With DFT (r2SCAN), we obtain for Cd2MgSSe2 (P-3m1) a ρ of 5.709 g/cc, a mean nearest-neighbor separation of 2.745 angstrom, a cell parameter a of 3.921 angstrom, a c-axis lattice parameter of 9.596 angstrom and a ⟨d⟩ from the Mg site to its 6 NNs of 2.742 angstrom.
Calculations on WSeTe (C2/m) (C2/m order with 65% unlike pairs) with PET-OMAD-S+D3(BJ) (machine-learned potential) yield a cell volume per atom of 21 A^3/atom.
Calculations on tetragonal Al3CuAg2 (P4/mmm, tetragonal) with vdW-DF3-opt1 yield a mean density of states in a window of roughly ±0.2 eV centred on EF of 0.366 states/eV per atom.
With DFT-PBEsol, we obtain for orthorhombic Ni3FeB4 (Pmm2, orthorhombic) a mean density of states in a window of roughly ±0.2 eV centred on EF of 0.405 states/eV per atom, a spin polarisation in the vicinity of the Fermi level of -14.33 %, a largest on-site spin moment of 1.020 Bohr magnetons, a spin-orbit-induced magnetic anisotropy energy (positive for an easy axis) of 0.004 meV/atom, a MAE density (easy axis if positive) of 0.074 MJ/m³ and an orbital contribution to the magnetic moment of the most magnetic element of 0.011 Bohr magnetons.
With PET-OMAD-S+D3(BJ) (machine-learned potential), we obtain for rhombohedral Sc2S2Se (R3m, rhombohedral) (remark: without LO-TO splitting) a maximum zone-center phonon frequency (no LO-TO splitting) of 355 cm⁻¹.
Calculations on C16H4F6P2Se2 (P-1) (at 1.5 GPa) with r2SCAN+D3(BJ) yield a cell volume per atom of 12 A^3/atom.
With hybrid DFT (HSE06), we obtain for trigonal NbCrMo2N4 (P-3m1, trigonal) a calculated bandgap energy of 0.0 eV.
Calculations on rhombohedral UTlF6 (R-3, rhombohedral) with DFT-PBEsol yield a lowest optical-branch frequency at the BZ center (negative for an imaginary mode) of 28.39 cm⁻¹.
With PET-OMat-S (machine-learned potential), we obtain for orthorhombic Cu4AuRu (Pmmm, orthorhombic) a cell volume per atom of 13 A^3/atom.
Calculations on trigonal Eu2H3I (P-3m1, trigonal) with SevenNet-l3i5 (machine-learned potential) yield a cell volume per atom of 19 A^3/atom.
With WC, we obtain for tetragonal La5As4Sb (I4/mmm, tetragonal) (+1.5% biaxial strain parallel to (001)) a mean density of states in a window of roughly ±0.2 eV centred on EF of 0.093 states/eV per atom.
Calculations on tetragonal InAu2Ti3 (P4/mmm, tetragonal) with PET-OMat-S (machine-learned potential) yield a cell volume per atom of 18 A^3/atom.
With TASK, we obtain for orthorhombic Bi2CdSr2 (Cmc21, orthorhombic) an electron band mass of 0.10 m_0.
Calculations on Ti2Mn2Ir2GaAl (P-4m2) with DFT-PBEsol yield a Hill shear modulus of 106.9 GPa, a VRH-averaged elastic modulus E of 276.7 GPa, an elastic stiffness constant C11 of 380.1 GPa, an elastic stiffness constant C12 of 120.0 GPa, an elastic stiffness constant C13 of 170.8 GPa and an elastic stiffness constant C33 of 330.5 GPa.
Calculations on monoclinic LiNaRb4B2P4 (Cm, monoclinic) with DFT-PBEsol yield an onset energy of strong light absorption (abs. coeff. 10/μm) of 2.203 eV, a reflectance at 589 nm of 29.39 %, a 589 nm refractive index of 3.355, an extinction coefficient k at 589 nm of 0.200, a 193 nm refractive index of 1.595 and an extinction coefficient k at 193 nm of 1.452.
Calculations on cubic WCa3O6 (Fm-3m, cubic) with DFT (r2SCAN) yield a cell volume per atom of 14 A^3/atom. In the lab, WCa3O6 (P21/c) shows a volume of 12.91 Å³/atom (diffraction).
With DFT (r2SCAN), we obtain for hexagonal TaN (P-62m, hexagonal) (+2% strain applied along the [1-100] axis) a strain energy Es of 6.195 meV/atom and a uniaxial stress (tension positive) of 8.839 GPa.
With r2SCAN+D4, we obtain for monoclinic C2H8ClN (C2/m, monoclinic) an E_f of -0.4 eV per atom.
With hybrid DFT (HSE06), we obtain for Ti2Te (P63/mmc) a calculated bandgap energy of 0.0 eV.
Calculations on tetragonal LaGeBi2 (P4/mmm, tetragonal) with RPA@r2SCAN yield an E_f of -0.4 eV per atom.
With DFT-PBEsol, we obtain for B2 AlPd (+1% strain applied along the [111] axis) a cell volume per atom of 14 A^3/atom.
Calculations on monoclinic Al7NiFe2Ru4 (C2/m, monoclinic) with DFT (r2SCAN) yield a mean density of states in a window of roughly ±0.4 eV centred on EF of 0.418 states/eV per atom, a spin polarisation in the vicinity of the Fermi level of -48.30 % and a largest on-site spin moment of 1.936 Bohr magnetons.
With GFN1-xTB (tight binding), we obtain for cubic Ge7C (P-43m, cubic) a mean density of states in a window of roughly ±0.2 eV centred on EF of 0.093 states/eV per atom, a Hill shear modulus of 36.11 GPa, a VRH-averaged elastic modulus E of 94.74 GPa, an elastic stiffness constant C11 of 125.0 GPa, an elastic stiffness constant C12 of 63.36 GPa and an elastic stiffness constant C44 of 40.16 GPa.
With DFT-PBEsol, we obtain for fergusonite NbGdO4 (-2% strain applied along the [010] axis) a maximum distance from Gd to its first-shell neighbors of 2.416 angstrom and a mean transverse strain ε_trans of 0.459 %.